Calculated properties

With transition-state theory on optB88-vdW//r2SCAN+rVV10, we obtain for the reaction [C4H9O3P]H* + RuO4 → [C4H9O3P]ORuO2(OH)* at a full inhibitor layer of butylphosphonic acid (bound by BuPO3H2 + OH* → PC4H10O3* + H2O; 0.7 per nm²) on SiOCH model surface of methylated a-SiO2 (2.8 Si-CH3/nm², 1.4 OH/nm²) (1.45 nm² supercell, gas pressure 10 Pa) (remark: not checked against measurements; one patch of a glass that a learned potential made; the slab may have a lower form; with estimated vibrations) an Arrhenius activation energy of the surface reaction starting from the adsorbed state at 250 °C of 0.92 eV, a decadic logarithm of the rate coefficient in s⁻¹ for reaction out of the adsorbed state at 250 °C of 3.6, a log10(k_−1/s⁻¹) for the reverse step at 250 °C of -2.6 and a log10 of the reaction probability at 250 °C of -8.3.
With LDA on r2SCAN+rVV10 geometries, we obtain for a free-standing α-Al2O3(10-10) thin film (corundum, R-3c, 12 cation layers) (indices for (a, b, c) = (4.8, 4.8, 13.0) Å, substitutional NH on O sites, 3 per 62 Å² on each side) (remark: not checked against measurements; sensitive to the arrangement of H) a magnitude of the vacuum-level step across the film of 0.00 eV.
With r2SCAN+rVV10, we obtain for the reaction Si-N + H2 → Si-H + H-N of one molecule with one Si-N bond in amorphous SiBCN with 8% H (modelled as Si28B24N54C8H10) (at one 1.97 Å bond picked for a low transition state, with the attacked Si bonded to 4 N, and the leaving N to 1 B and 3 Si at angles of 82°, 106° and 126° to the bond) (remark: not checked against measurements; the glass is a bond-switching model; this glass's gap and easiest reactions may be those of defects) an encounter complex energy relative to the infinitely separated molecule and glass of -0.12 eV.
With PBEsol + Boltzmann transport with a constant relaxation time, we obtain for GeNb3S6 (P63/mcm) (r2SCAN-relaxed structure) (remark: the same calculation in r2SCAN missed its lab check on Hall coefficients for a constant mean free path; so anisotropic that a polycrystal's value can lie far from the mean) a weak-field ordinary Hall coefficient at 295 K with the magnetic field along the a axis of 8.13 ×10⁻¹⁰ m³/C, a low-field ordinary Hall coefficient R_H at 295 K for B ∥ c of 13.1 ×10⁻¹⁰ m³/C and an orientationally averaged weak-field ordinary Hall coefficient at 295 K of 9.78 ×10⁻¹⁰ m³/C.
With r2SCAN+rVV10, we obtain for a surface Cu atom (bonded to 9 Cu, and to As of the adsorbate; level with the adsorbate-free surface's top heavy atom; one of 3 alike) beside reacted AsCl3 (split into As (on Cu) and 3 × Cl (on Cu)) on bare Cu(111) surface (at a coverage of 1.14/nm²) (remark: other products may be lower) a Cu-Cu bond length (min) of 2.44 Å, a longest Cu–Cu bond length of 2.64 Å and a Cu–As bond length to the adsorbate of 2.30 Å.
Calculations on HfO2:(In,Ta) in the polar Pca2₁ phase, on 3.12% and 3.12% of cation sites respectively (stress-free, one Hf30InTaO64 SQS, homogeneous ferroelectric reversal, oxygen shifting across the cation planes via the Pbcm phase) with LDA (remark: the same calculation in r2SCAN+rVV10 missed its lab check; real films switch at far lower fields) yield a theoretical intrinsic coercivity from the steepest slope of the polarization-reversal path, forward of 19.5 MV/cm and an intrinsic switching field from the maximum slope of the energy path, backward of 20.7 MV/cm.
Calculations on the reaction [C6H6N]* + Hf(MeCp)2Me2 → Me* + [C6H6N]Hf(MeCp)2Me (Hf(MeCp)2Me2 = dimethylbis(methylcyclopentadienyl)hafnium) at a full inhibitor layer of aniline (bound by aniline + OH* → C6H6N* + H2O; 4.2 per nm²) on amorphous HfO2 with 6.7 OH per 100 Å² of surface (1.19 nm² supercell, gas pressure 10 Pa) with transition-state theory on HSE06-D3(BJ)//r2SCAN+rVV10 (remark: not checked against measurements; a higher saddle may lie on the way; crowded by its periodic images; from a constrained structure, not a true saddle; one patch of a glass that a learned potential made; with estimated vibrations) yield a base-10 logarithm of the per-site net rate in s⁻¹ at 150 °C, assuming no competing reactions of -21.9, a base-10 logarithm of the per-site net rate in s⁻¹ at 250 °C, assuming no competing reactions of -18.3 and a base-10 logarithm of the per-site net rate in s⁻¹ at 350 °C, assuming no competing reactions of -15.9.
With r²SCAN, we obtain for the hydrogen–lithium complex (H_i–Li_Ga) in beta-Ga2O3 (C2/m) (charge +1, at a 4-fold site of Ga, Cs symmetry, atom: the defect's H, with 1 O as neighbours) (remark: further local modes may be missing) a largest principal self-force constant with all other atoms frozen of 46.7 eV/Å², an on-site IFC (intermediate axis, other atoms fixed) of 2.66 eV/Å², an on-site force constant along the softest direction (all other atoms fixed) of 1.74 eV/Å² and a ΔZPE (H − D, harmonic approximation) of 89 meV.
Calculations on the reaction [C5H9O2]* + MoO2Cl2 → Cl* + [C5H9O2]MoO2Cl* at a full inhibitor layer of pivalic acid (bound by tBuCOOH → C5H9O2* + ½ H2; 3.9 per nm²) on bare TiN(100) (1.78 nm² cell, gas at 10 Pa) with transition-state theory on optB88-vdW//r2SCAN+rVV10 (remark: not checked against measurements; from a constrained structure, not a true saddle; its electronic state is in doubt; the adsorbed precursor is ionized, so this holds only at about one per cell; the final products' energy is unknown; the reference layer relaxed to a lower form; with estimated vibrations) yield a base-10 logarithm of the per-site net rate in s⁻¹ at 250 °C, assuming no competing reactions of -29.9, a base-10 logarithm of the per-site net rate in s⁻¹ at 400 °C, assuming no competing reactions of -23.7 and a base-10 logarithm of the per-site net rate in s⁻¹ at 550 °C, assuming no competing reactions of -19.7.
Calculations on w-GaN with 18.8% Si and 6.25% compensating vacancies on the cation sublattice (stress-free, Ga36Si9N48 SQS supercell, one configuration) with HSE06 (remark: not checked against measurements) yield a squared thickness-mode coupling factor k_t² of 1.8 %.
With DD-PBE0, we obtain for the molecular O2 interstitial defect in amorphous InGaO (In/Ga = 1/2) (at the edge of a void, where it stays an S = 1 O2 molecule at net charge 0, neither O attached to a metal atom) (remark: a learned potential made the glass; not checked against measurements, and a related check on crystals missed; one site in one model; includes a lasting rearrangement of the glass) a (0/2-) CTL below the CBM of 0.86 eV and a (-/2-) CTL below the CBM of 0.77 eV.
With RPBE//rev-vdW-DF2, we obtain for the dissociation of adsorbed AlFI into adsorbed AlI and F on the Al/Ir-terminated IrAl(110) surface an activation energy (E_a) relative to the adsorbed reactant state of 1.01 eV.
With HSE06-D3(BJ) on r2SCAN+rVV10 geometries, we obtain for a bilayer of WSSe (S-W-Se from the bottom) on MoSSe (Se-Mo-S from the bottom) sliding from AbA BcB to AbA CaC stacking (site letters run upward, cations lowercase and anions uppercase, layers constrained to equal in-plane lattice constants) (remark: not checked against measurements) a shift in the vacuum electrostatic potential step, Δ(V_above − V_below) of 116.0 mV and an out-of-plane 2D switchable polarisation (magnitude of ΔP_z/2) of 0.513 pC/m.
Calculations on CaPd5 (P6/mmm) (J ⟂ [-12-10] within the (10-11) surface plane, single crystal, Fuchs-Sondheimer-type diffuse surfaces with p = 0) with r2SCAN + a Boltzmann size-effect model (remark: not checked against measurements; its bulk resistivity comes from a calculation that missed its lab check) yield a resistivity at 295 K for a film thickness of 5 nm of 33.6 μΩ cm, a resistivity at 295 K for a film thickness of 10 nm of 26.2 μΩ cm and a resistivity at 295 K for a film thickness of 20 nm of 22.5 μΩ cm.
In the lab, RbAgF3 (I4/mcm) shows a = 6.339, c = 8.437 Å (tetragonal distorted perovskite, 300 K, powder XRD). With r²SCAN, we obtain for RbAgF3 (I4/mcm) an a of 6.177 Å and a lattice constant c of 8.663 Å.
Calculations on the reaction MoO2Cl2 → MoO2Cl* + Cl* on model native oxide of W: a-WO3, 4.1 OH nm⁻² (1.46 nm² supercell) with rev-vdW-DF2//r2SCAN+rVV10 (remark: r2SCAN+rVV10 missed its lab check on barriers; one patch of a glass that a learned potential made; the saddle may be that of another motion) yield an activation energy from the adsorbed state of 0.27 eV and an energy of the transition state with respect to the separated reactants of -0.27 eV.
Calculations on water-induced Si–O bond rupture in the HSQ model compound SiH2(OH)–OSiH3 in aqueous media (associative reaction in pure water with 3 more waters included explicitly) with ωB97M-V/C-PCM//B3LYP-D4 (remark: this method missed its lab check) yield a ΔG‡ at 25 °C (maximum rise in G from the reactants or any prior minimum) of 91.3 kJ mol⁻¹ and a log₁₀(k_TST/s⁻¹) per bond (pure H₂O, 25 °C) of -3.2.
With LAK on r2SCAN geometries, we obtain for an O atom (bonded to 1 Ga and 3 Zn; 3.44 Å from the defect) at interstitial H (charge +1; as a hydroxyl; nearest metals Zn at 2.2 Å, Ga at 2.4 Å, Zn at 2.6 Å, Zn at 2.7 Å and In at 2.7 Å) in non-crystalline InGaZnO4 formed by cooling at 270 kelvin per picosecond (remark: such values missed their lab check; a learned potential made the glass) a C_Q (e²qQ/h) of ¹⁷O of -1.20 MHz.
With rev-vdW-DF2, we obtain for Al(CH3) adsorbed on (111)-oriented, Al/Sc-terminated Al3Sc after predeposition of 13.8 Al atoms per nm² (surface cell area 1.16 nm²) a Bader charge on the adsorbate (net) of 0.57 e, an adsorption-induced work function shift Δφ of -0.05 eV and an ω_max of the adsorbate (harmonic) of 3021 cm-1.
Calculations on Fe on Se's site in free-standing monolayer 2H-WSe2 with HSE06 yield a ground-state charge for electron chemical potential at midgap of 0.00 e, an upper limit of the stable charge-state range of 1 e and a lower end of the range of stable charges of -1 e.
With transition-state theory on ωB97M(2)//PBE0-D3(BJ), we obtain for the gas-phase reaction MoOF4 + NH3 → MoOF3(NH2) + HF (remark: not checked against measurements; the barrier from the reactants' complex may be much higher) a base-10 logarithm of the per-molecule reaction rate in s⁻¹ at 200 °C and p(co-reactant) = 100 Pa of -6.1, a base-10 logarithm of the per-molecule reaction rate in s⁻¹ at 300 °C and p(co-reactant) = 100 Pa of -4.6 and a base-10 logarithm of the per-molecule reaction rate in s⁻¹ at 400 °C and p(co-reactant) = 100 Pa of -3.5.
Calculations on a rhenium substitutional (Re_C) in C (Fd-3m) (charge -1, defect conc. 1E20 cm-3, w/o free-carrier scattering) with PBEsol (partly with r2SCAN force constants) + T-matrix and Boltzmann transport (remark: the same calculation in r2SCAN missed its lab check on dopants that give free carriers; from a small supercell, whose images affect the defect strongly) yield a phonon thermal conductivity k_ph at 300 K for a Casimir length of 20 nm of 63.0 W/(m·K), a phonon thermal conductivity k_ph at 300 K for a Casimir length of 100 nm of 168 W/(m·K) and a phonon thermal conductivity k_ph at 300 K for a Casimir length of 1000 nm of 311 W/(m·K).
With ωB97X-D3(BJ), we obtain for gaseous ZnCl(NEt2)⁻ (doublet, anion of: chloro(diethylamido)zinc) a Hirshfeld charge of the zinc atom of 0.08 e, a Hirshfeld charge of the chlorine atom of -0.51 e, a Hirshfeld partial charge on the diethylamino group of -0.57 e, a Hirshfeld spin population ρ_spin(Zn) of 0.76, a Hirshfeld spin population ρ_spin(Cl) of 0.08 and a Hirshfeld spin population on the NEt2 ligand of 0.15.
With r²SCAN, we obtain for interfacial B in the Mo(110)/Ti-TiN(111) coincidence interface (Ti-terminated TiN) (one solute atom per 0.98 nm², with TiN strained 0.2% and -2.7% to fit a 14:13 surface-cell match at 0.8° rotation) (remark: this method missed its lab check; an idealized interface, with no sites tried inside the TiN) a Rice-Wang change in work of separation per solute atom, solute on the Mo fracture surface (negative if embrittling) of 0.17 eV and a ΔW_sep per unit area, solute staying with the Mo slab on separation of 0.03 J m-2.
With r2SCAN+rVV10, we obtain for a P4mm PbTiO3(001) slab between two SrO-terminated SrRuO3(001) electrodes held at the same potential (25 cation planes thick, ending in TiO2, cubic perovskite SrRuO3 strained to fit the film, abrupt single-domain model, planes counted from the interface that the polarization points away from) (remark: not checked against measurements) a mean cation Bader charge q_Bader in cation plane 7 of 2.31 e, a mean cation Bader charge q_Bader in cation plane 8 of 1.44 e, a mean cation Bader charge q_Bader in cation plane 9 of 2.31 e, a mean cation Bader charge q_Bader in cation plane 10 of 1.44 e, a mean cation Bader charge q_Bader in cation plane 11 of 2.31 e and a mean cation Bader charge q_Bader in cation plane 12 of 1.44 e.
Calculations on the recoil ejection of SiCl from the surface of clean Si(100)-p(2×2) (buckled dimers) + 0.8 HCl/nm² (COM kick to SiCl along the outward normal, E_recoil = 9.184 eV, 3 Si-Si bonds to slab, group's Si at depth 1.94 Å from topmost atom, A_cell = 1.18 nm², T = 0 K, one run) with r2SCAN molecular dynamics yield a SiCl displacement along the outward normal at t = 9.86 fs of 0.51 Å, a SiCl displacement along the outward normal at t = 20.52 fs of 1.01 Å, a SiCl displacement along the outward normal at t = 34.27 fs of 1.54 Å, a SiCl displacement along the outward normal at t = 49.62 fs of 2.03 Å, a SiCl displacement along the outward normal at t = 69.42 fs of 2.54 Å and a SiCl displacement along the outward normal at t = 93.62 fs of 3.02 Å.
Calculations on a single gas-phase pair of neutral Na atoms (lowest state found, φ defined by V(r) = (Z_1Z_2e²/4πε_0r)φ(r)) with scalar-relativistic r2SCAN (remark: not checked against measurements) yield a screening function at an interatomic distance of 0.35 Å of 0.170, a screening function at an interatomic distance of 0.4 Å of 0.137, a screening function at an interatomic distance of 0.45 Å of 0.113, a screening function at an interatomic distance of 0.5 Å of 0.0939, a screening function at an interatomic distance of 0.6 Å of 0.0698 and a screening function at an interatomic distance of 0.7 Å of 0.0566.
Calculations on an H on metal at an O vacancy holding one H (charge +1) in a-In–Ga–Zn–O with cation ratio In:Ga:Zn = 3:1:2 with r²SCAN (remark: such values missed their lab check, which had only other elements; a learned potential made the glass; some sites aren't minima in HSE06; some sites include a lasting rearrangement of the glass) yield a size of the quadrupole coupling C_Q of ²H (mean over the 7 sites where it's bonded to 1 In and 1 Zn) of 0.049 MHz.
With PBE0-D3(BJ)//ωB97X-D3(BJ), we obtain for the gas-phase dissociation FeCpCl(CO)2 → FeCl(CO)2 + Cp (remark: not checked against measurements; a ground state's spin is unsure) a bond cleavage energy at 0 K of 2.47 eV.
Calculations on RP-structured Ca2HfO4 (stress-free, space group Pbca, the ideal Ruddlesden-Popper cell's axes a ≤ b) with LDA (remark: this method missed its lab check) yield an a of 3.982 Å, a lattice parameter b of 3.982 Å, a lattice constant c of 11.623 Å and a volume per formula unit of 92.14 Å3.
Calculations on the reaction Me* + H* → CH4 (ligand's removal by adsorbed hydrogen; following CH4 → Me* + H*) on pristine Mo(110) surface (1.12 nm² surface cell) with transition-state theory on RPBE//r2SCAN+rVV10 (remark: not checked against measurements; a higher saddle may lie on the way) yield a decadic logarithm of the kinetic constant for passing over the barrier, k in s⁻¹, at 100 °C of -4.6, a decadic logarithm of the kinetic constant for passing over the barrier, k in s⁻¹, at 200 °C of -0.7, a decadic logarithm of the kinetic constant for passing over the barrier, k in s⁻¹, at 300 °C of 1.9 and a decadic logarithm of the kinetic constant for passing over the barrier, k in s⁻¹, at 400 °C of 3.7.
Calculations on an H atom (neighbours Zn at 1.69 Å (which has 3 O), In at 1.87 Å (4 O); nearest O at 2.77 and 2.78 Å) at an O vacancy holding two H (charge +2; as one H on metal and a hydroxyl; the missing O was bonded to 2 In and 2 Zn; nearest metals Zn at 2.0 Å, In at 2.1 Å, In at 2.6 Å, Zn at 3.0 Å and Zn at 3.0 Å) in amorphous InZnO_x (In/Zn = 1/2) with LAK on r2SCAN geometries (remark: such values missed their lab check, which had only other elements; a learned potential made the glass) yield a ²H quadrupole coupling constant C_Q of 0.060 MHz and an electric field gradient asymmetry parameter of 0.36.